First-principles data

[PET-MAD-S 1.6 (machine-learned potential)] palmierite-type strontium orthovanadate, ε_biax = -1.5% in the (10-10) plane: volume = 13.8 Å³ per atom [measured: unstrained Sr3V2O8 (R-3m): volume = 14.10 Å³/atom (diffraction)]
[LDA] trigonal HgCd5Se3Te3 [P3m1]: volume = 30.0 Å³ per atom
[Tersoff (force field)] trigonal Ge2Si [P3m1], ε_biax = -0.75% in the (0001) plane: volume = 21.5 Å³ per atom
[PBEsol] B2CS [I-42d]: volume = 8.7 Å³ per atom